crystal	symmetry	system	functional	calculated minimum vertical band gap [eV]	measured
HgCd$_{2}$O$_{3}$	No. 166	(11$\bar{2}$0) slab, 5.1 Å thick film	PBEsol	0.576	-
BaSrZn$_{2}$SiSn	No. 156	(11$\bar{2}$0) slab, 4.4 Å thick film	r2SCAN+SOC	0.785	-
Zn$_{2}$STe	No. 160	-	GLLB-SC	0.879	-
AlBN2	R3m	(11-20) surface, 8.5 Å film	LDA	2.613	-
TiBr$_{2}$ (titanium dibromide)	No. 12	2D slab, 2 ML	r2SCAN+D3(BJ)	0.392	-
AgCsSe$_{4}$	No. 19	(001) slab, 13.9 Å thick film	PBEsol	1.190	bulk AgCsSe4 (P212121): band gap = 1.63 eV (optical diffuse reflectance)
BeK$_{2}$Rb$_{2}$As$_{2}$	-	slab cut parallel to the (11$\bar{2}$0) plane, thickness ≈ 8 Å, indices referred to the ordered cell, Mg substituted for the outermost Be	HSE06	0.791	-
Pb2CdSe3	P-3m1	-	HSE12	1.205	-